| formula | symmetry | system | theory | remark | result | observed |
|---|---|---|---|---|---|---|
| In2GaSb3 | Cc | - | DFT-PBE | - | volume 34.2 A^3/atom | - |
| Zn2CdSTe2 | #8 | - | hybrid DFT (HSE06) | - | calculated bandgap energy 1.63 eV | - |
| TiZrBa2O6 | #123 | under uniaxial strain of -0.5% in the [001] direction | DFT-PBEsol | - | volume 13.6 A^3/atom | - |
| Ti2N2O | #36 | under uniaxial strain of +1% in the [100] direction | DFT-PBEsol | - | maximum distance from Ti to its first-shell neighbors 1.916 Å; average transverse strain -0.444 % | - |
| PtZrS4 | #2 | - | PET-OMAD-S+D3(BJ) (machine-learned potential) | - | volume 18.8 A^3/atom | - |
| SnTiCa2O6 | #123 | - | DFT (r2SCAN) | doubtful | average electron effective mass 0.69 mₑ | - |
| AlInFe2Sc4 | #47 | - | DFT-PBE | - | volume 18.1 A^3/atom | - |
| SnGeO4 | #164 | (0001)-plane biaxial strain: -1% | DFT (LDA) | - | volume 11.8 A^3/atom | - |
| PdTeSe | #156 | - | rSCAN | doubtful | ⟨vF⟩ 6.008 10⁵ m/s | - |
| AlGa2As2Sb | #119 | (001)-plane biaxial strain: -0.5% | DFT-PBEsol | - | strain-induced change in total energy 0.398 meV/atom; average in-plane normal stress (+ tensile, − compressive) -0.509 GPa | - |
| Mo2Se3Te | #156 | biaxially strained by +1.6% in the (0001) plane, cell otherwise fixed | GLLB-SC | - | calculated Eg (direct) 1.120 eV | Mo2Se3Te (alloy, P63/mmc): optical gap = 1.42 eV (1 layer, photoluminescence peak) |
| MoWS4 | #187 | - | HSE06@PBE | - | calculated Eg (direct) 1.933 eV | MoWS4 (alloy, P63/mmc): smallest direct gap = 1.92 eV (80 K, reflectance) |
| Hg | #191 | under uniaxial strain of +0.8% in the [0001] direction | PBE+D3 | doubtful | electronic DOS in a window of about ±0.2 eV centered on the Fermi energy 0.156 states/eV per atom | - |
| HfS3 | P21/m | +4.5% biaxial strain in the (001) plane | PBE+D3(BJ) | - | maximum distance from S to its first-shell neighbors 2.774 Å; strain along the (001) plane normal -2.674 % | - |
| Ga3AlN4 | P-43m | -0.5% uniaxial strain along [111] | HSE06@PBE | - | calculated Eg (direct) 3.652 eV | Ga3AlN4 (alloy, P63mc): band gap = 3.95 eV (film, 106 nm, 300 K, spectroscopic ellipsometry) |
| CuHg2P | #63 | - | DFT-PBEsol | - | volumetric mass density 10.89 g/cc; nearest-neighbor distance averaged over all atoms 2.487 Å; lattice constant a 9.022 Å; lattice parameter b 5.491 Å; c-axis lattice parameter 6.102 Å; mean Hg-site bond distance (CN = 13) 3.153 Å | - |
| Ag2Bi2S3Te3 | Cm | - | DFT-PBEsol | - | volumetric mass density 6.601 g/cc; nearest-neighbor distance averaged over all atoms 2.638 Å; lattice constant a 11.42 Å; lattice parameter b 7.767 Å; c-axis lattice parameter 8.453 Å; angle between the a and c axes of the conventional cell 131.7 degrees | - |
| GaS | R-3m | - | PBE+D3(BJ) | - | energy relative to the P63/mmc phase 5.19 meV/atom | - |
| Sc2GaIn3N6 | Cm | -3% biaxial strain in the (100) plane, other dimensions held | PET-OMat-S+D3(BJ) (machine-learned potential) | - | strain-induced change in total energy 30.96 meV/atom; average in-plane normal stress (+ tensile, − compressive) -15.68 GPa | - |
| Sc4Ti3O12 | R-3 | - | PW91 | doubtful: it includes the strain energy of another functional's geometry | E_f -3.41 eV atom⁻¹ | - |
| Ge3Si5 | #38 | (001)-plane biaxial strain: +3% | PBEsol0 | - | calculated Eg (direct) 1.320 eV | - |
| GaInSb2 | #166 | - | PBE+D4 | doubtful: it includes the strain energy of another functional's geometry | E_f 0.02 eV atom⁻¹ | - |
| MgCd2Te3 | #119 | - | DFT-PBEsol | - | volume 33.9 A^3/atom | - |
| PtTiSi | #216 | - | PET-OMat-S+D3(BJ) (machine-learned potential) | - | min. optical phonon freq. at Γ (imag. as negative) 265.8 cm-1 | - |